Calculated properties

DFT (r2SCAN) gives tetragonal Sr$_{3}$AlHO$_{4}$ (space group I4/mcm) (at 300 K) a median free path of the heat carriers of 4.0 nm, a median speed of heat-carrying phonons of 2.7 km s⁻¹ and a τ$_{median}$ of heat-conducting phonons of 2.1 ps.
r2SCAN and r2SCAN+rVV10 predicts that orthorhombic CsBaVS$_{4}$ (space group Pnma) has a maximum polar LO phonon wavenumber of 530 cm^-1.
r2SCAN+SOC predicts that holes in NaScS2 (space group R-3m) has a maximum power factor per unit relaxation time (PF/τ) at 300 K of 11 ×10¹⁰ W/(m K² s), a maximum power factor per unit relaxation time (PF/τ) at 600 K of 28 ×10¹⁰ W/(m K² s) and a maximum power factor per unit relaxation time (PF/τ) at 900 K of 47 ×10¹⁰ W/(m K² s).
HSE06+SOC predicts that hole-type charge carriers in monoclinic BaSr$_{5}$Te$_{6}$ (space group C2/m) has a Seebeck coefficient α for a doping density of 1e+18/cm³ at 600 K of 555 μV K⁻¹, a Seebeck coefficient α for a doping density of 1e+19/cm³ at 600 K of 358 μV K⁻¹, a Seebeck coefficient α for a doping density of 1e+20/cm³ at 600 K of 175 μV K⁻¹ and a Seebeck coefficient α for a doping density of 1e+21/cm³ at 600 K of 55 μV K⁻¹.
Measurements on Ba2ZnTeO6 (R-3m) find a bulk modulus of 108 GPa (12-layer polytype, powder, synchrotron X-ray diffraction in a diamond anvil cell with neon). DFT (r2SCAN) predicts that rhombohedral Ba$_{2}$ZnTeO$_{6}$ (space group R$\bar{3}$m) has a bulk modulus of 117 GPa.
r2SCAN+SOC gives electrons in Cu6SnWS8 (space group F-43m) (remark: The undoped crystal's own electrons and holes change the coefficient by 10 μV/K or more up to 10¹⁸ per cm³ at 900 K, and the second set's often at heavier doping and lower temperature too. Those values hang on the gap, and on giving electrons and holes the same relaxation time. r2SCAN usually makes a gap too narrow. HSE06 gives these bands a gap of 1.60 eV) a Seebeck coefficient α for a doping density of 1e+18/cm³ at 300 K of -302 μV K⁻¹, a Seebeck coefficient α for a doping density of 1e+19/cm³ at 300 K of -130 μV K⁻¹, a Seebeck coefficient α for a doping density of 1e+20/cm³ at 300 K of -42 μV K⁻¹ and a Seebeck coefficient α for a doping density of 1e+21/cm³ at 300 K of -49 μV K⁻¹.
DFT (r2SCAN) gives tetragonal Ta$_{4}$CoP (space group P4/mcc) a slope of ω(P) for the highest-energy phonon of 2.4 cm-1/GPa, a Grüneisen parameter of the highest-frequency mode of 1.54, a minimum mode Grüneisen parameter for frequencies at or above 50 cm-1 of 0.9 and a bulk modulus of 235 GPa.
r2SCAN+rVV10 predicts that CdSnAsP (space group R3m) has a mean force-constant self-term for Cd of 102 N/m, a mean force-constant self-term for Sn of 155 N/m, a mean force-constant self-term for As of 123 N/m and a mean force-constant self-term for P of 163 N/m.
r2SCAN+U and HSE06 gives Mn2Al4Si5O18 (space group Cccm) a maximum polar LO phonon wavenumber of 1229 cm^-1.
DFT (r2SCAN) gives Y3AlO6 (space group Cmc21) (remark: without LO-TO splitting) a highest phonon wavenumber at q = 0 (without LO–TO splitting) of 757 cm^-1.
r2SCAN+rVV10 and r2SCAN gives Sr(OH)2·H2O (space group Pmc21) a piezoelectric stress coefficient e$_{33}$ maximized over crystal orientation of 0.20 C/m2, a maximum d$_{33}$ over all directions of 6.8 pC/N, a maximum shear piezoelectric coefficient d of 16.0 pC/N, a magnitude of the hydrostatic piezoelectric coefficient d$_{h}$ of 1.0 pC/N, a piezoelectric voltage constant g$_{33}$ maximized over crystal orientation of 110 mV m/N and a largest squared electromechanical coupling coefficient for thickness vibration of 0.9 %.
DFT (r2SCAN) gives MgInRhO4 (space group P4122) a Mg root mean square displacement (1D RMSD) at 298 K of 0.074 Å, an In root mean square displacement (1D RMSD) at 298 K of 0.069 Å, a Rh root mean square displacement (1D RMSD) at 298 K of 0.056 Å and an O root mean square displacement (1D RMSD) at 298 K of 0.074 Å.
r2SCAN+rVV10 predicts that KSbS2 (space group C2/c) has a F$_{vib}$(50 K) of 29 meV per atom, a F$_{vib}$(100 K) of 24 meV per atom, a F$_{vib}$(200 K) of 1 meV per atom, a F$_{vib}$(298 K) of -32 meV per atom, a F$_{vib}$(600 K) of -176 meV per atom and a F$_{vib}$(1000 K) of -427 meV per atom.
r2SCAN+U gives orthorhombic BaFe$_{2}$(P$_{2}$O$_{7}$)F$_{2}$ (space group Pmmn) a F$_{vib}$(50 K) of 78 meV per atom, a F$_{vib}$(100 K) of 76 meV per atom, a F$_{vib}$(200 K) of 66 meV per atom, a F$_{vib}$(298 K) of 49 meV per atom, a F$_{vib}$(600 K) of -39 meV per atom and a F$_{vib}$(1000 K) of -207 meV per atom.
r2SCAN and HSE06 predicts that monoclinic AgMgF$_{4}$ (space group P2$_{1}$/c) has a total (electronic + ionic) dielectric constant of 6.4.
HSE06+SOC predicts that conduction electrons in β-MgAgSb has a Seebeck coefficient α for a doping density of 1e+18/cm³ at 600 K of 12 μV K⁻¹, a Seebeck coefficient α for a doping density of 1e+19/cm³ at 600 K of 12 μV K⁻¹, a Seebeck coefficient α for a doping density of 1e+20/cm³ at 600 K of 11 μV K⁻¹ and a Seebeck coefficient α for a doping density of 1e+21/cm³ at 600 K of -14 μV K⁻¹.